Computed values

PBEsol run on Mg5Ag4Cu (space group P4/mmm), neutral Mg vacancy (site 3 of 3), 40-atom cell finished: DOS near E_F (about ±0.4 eV) = 0.297 states/eV per atom
SCAN run on fcc Co finished: DOS near E_F (about ±0.4 eV) = 0.627 states/eV per atom, spin polarization P close to the Fermi level = -60.15 %, maximum local spin moment = 1.849 μB; vs experimental value: Co (cubic close-packed (fcc), nanocrystalline, Fm-3m): ordered moment 1.8 μB (film, 21.6 nm, for Co, 300 K, SQUID magnetometry)
r²SCAN-L run on hexagonal MoTiB4 (space group P6/mmm, hexagonal) finished: DOS near E_F (about ±0.4 eV) = 0.367 states/eV per atom
SOGGA run on Au5Sn (space group R32), Cu substituting for Au (next to 10 Au and 2 Sn), 1 in 20 finished: DOS near E_F (about ±0.4 eV) = 0.294 states/eV per atom
HSE06 run on γ-MoC (space group P-6m2), Cr substituting for Mo, 1 in 18 finished: DOS near E_F (about ±0.4 eV) = 0.176 states/eV per atom
v2-sregTM run on TiMo2VS8 (space group P3m1), Sc substituting for Mo (site 1 of 2), 1 in 6 finished: DOS near E_F (about ±0.4 eV) = 0.338 states/eV per atom, spin polarization P close to the Fermi level = -12.58 %, net spin magnetisation per cell = 2.673 μB, maximum local spin moment = 0.893 μB
r2SCAN run on tetragonal Ti2C (space group I41/amd, tetragonal), Pb dopant on a Ti site, 1 in 16 finished: DOS near E_F (about ±0.4 eV) = 0.542 states/eV per atom
HSEsol run on tetragonal ScY3Mg2 (space group P4/mmm, tetragonal), neutral Sc on the Mg site, 54-atom cell finished: DOS near E_F (about ±0.4 eV) = 0.976 states/eV per atom
r2SCAN run on Y2CuNi3Ge4 (space group P-4m2) finished: DOS near E_F (about ±0.4 eV) = 0.422 states/eV per atom
HSEsol run on monoclinic Mo6Ti2CN3 (space group C2, monoclinic), O dopant on a N site (next to 6 Mo), 1 in 9 finished: DOS near E_F (about ±0.4 eV) = 0.360 states/eV per atom
r2SCAN run on tetragonal RhIrBaB2 (space group I-4m2, tetragonal) finished: DOS near E_F (about ±0.4 eV) = 0.251 states/eV per atom
r²SCAN+SOC run on MgIr4Zn2Ga (space group P4/mmm), Pb substituting for Ga, 1 in 4 finished: DOS near E_F (about ±0.4 eV) = 0.502 states/eV per atom
r2SCAN run on monoclinic AuPt2CaO6 (space group C2/m, monoclinic), N dopant on an O site (3-fold site), 1 in 18 finished: DOS near E_F (about ±0.4 eV) = 0.209 states/eV per atom
PBEsol run on hexagonal Zn2Sr (space group P63/mmc, hexagonal), Mg dopant on a Zn site (6-fold site), 1 in 24 finished: DOS near E_F (about ±0.4 eV) = 0.541 states/eV per atom
HSE06 run on orthorhombic Si3C2Ge (space group Pmn21, orthorhombic) finished: DOS near E_F (about ±0.4 eV) = 0.087 states/eV per atom
MS-B86bl run on SrTaIr2Al (space group I-4m2), neutral Ir vacancy, 25-atom cell finished: DOS near E_F (about ±0.4 eV) = 0.700 states/eV per atom
PBEsol run on tetragonal Ir6RuCr (space group P4/mmm, tetragonal), Co dopant on a Ru site, 1 in 4 (remark: doubtful) finished: DOS near E_F (about ±0.4 eV) = 0.950 states/eV per atom, spin polarization P close to the Fermi level = -1.47 %, net spin magnetisation per cell = 2.009 μB, maximum local spin moment = 1.423 μB
PBEsol run on tetragonal Cu2Ce2Mg (space group P4/mbm, tetragonal), Ca dopant on a Mg site, 1 in 6 (remark: doubtful) finished: DOS near E_F (about ±0.4 eV) = 3.633 states/eV per atom, net spin magnetisation per cell = 2.05 μB
r²SCAN+rVV10 run on tetragonal SnGaMg5 (space group P4/mmm, tetragonal), neutral Ga on the Sn site, 28-atom cell finished: DOS near E_F (about ±0.4 eV) = 0.268 states/eV per atom
LDA run on trigonal Mn2Cu2Ca3As4 (space group P-3m1, trigonal), Bi dopant on an As site (3-fold site), 1 in 12 finished: DOS near E_F (about ±0.4 eV) = 0.270 states/eV per atom, net spin magnetisation per cell = 0.028 μB, maximum local spin moment = 4.206 μB
PBEsol run on tetragonal PbCu12Pt4Sr8As15 (space group I-4m2, tetragonal) finished: DOS near E_F (about ±0.4 eV) = 0.367 states/eV per atom
PBEsol run on cubic InAu2Gd (space group Fm-3m, cubic) finished: DOS near E_F (about ±0.4 eV) = 0.558 states/eV per atom, spin polarization P close to the Fermi level = -33.85 %, maximum local spin moment = 6.982 μB
r2SCAN run on hexagonal Sn3Zr5Si (space group P63/mcm, hexagonal), As dopant on a Si site, 1 in 4 finished: DOS near E_F (about ±0.4 eV) = 0.529 states/eV per atom
rVV10 run on trigonal SnNbS3Se (space group P3m1, trigonal), Sb dopant on a Sn site (next to 6 S), 1 in 6 finished: DOS near E_F (about ±0.4 eV) = 0.450 states/eV per atom
MS-B86bl run on Nb2VSi2 (space group P4/mbm), neutral Si vacancy, 30-atom cell finished: DOS near E_F (about ±0.4 eV) = 0.594 states/eV per atom
HSE06 run on cubic BiZr (space group P213, cubic), neutral vacant Zr site, 32-atom cell finished: DOS near E_F (about ±0.4 eV) = 0.445 states/eV per atom
r²SCAN+D4 run on orthorhombic CuAuBa2 (space group Amm2, orthorhombic) finished: DOS near E_F (about ±0.4 eV) = 0.703 states/eV per atom
OFR2 run on HfRhPtAl (space group I-4m2), Ga substituting for Al, 1 in 8 finished: DOS near E_F (about ±0.4 eV) = 0.314 states/eV per atom
rVV10 run on trigonal Ge2BiInTe5 (space group P3m1, trigonal), Pb dopant on an In site, 1 in 4 finished: DOS near E_F (about ±0.4 eV) = 0.318 states/eV per atom
r2SCAN run on orthorhombic WUB4 (space group Cmmm, orthorhombic), neutral U on the W site, 24-atom cell finished: DOS near E_F (about ±0.4 eV) = 0.568 states/eV per atom, spin polarization P close to the Fermi level = 18.71 %, maximum local spin moment = 1.675 μB
PBEsol run on cubic Fe4MnSc (space group F-43m, cubic), neutral vacant Mn site, 24-atom cell finished: DOS near E_F (about ±0.4 eV) = 1.161 states/eV per atom, spin polarization P close to the Fermi level = 12.66 %, net spin magnetisation per cell = 33.85 μB, maximum local spin moment = 3.207 μB
r2SCAN run on Y2Ni4Ge3Si (space group P-4m2), Au substituting for Ni (site 2 of 3), 1 in 16 finished: DOS near E_F (about ±0.4 eV) = 0.481 states/eV per atom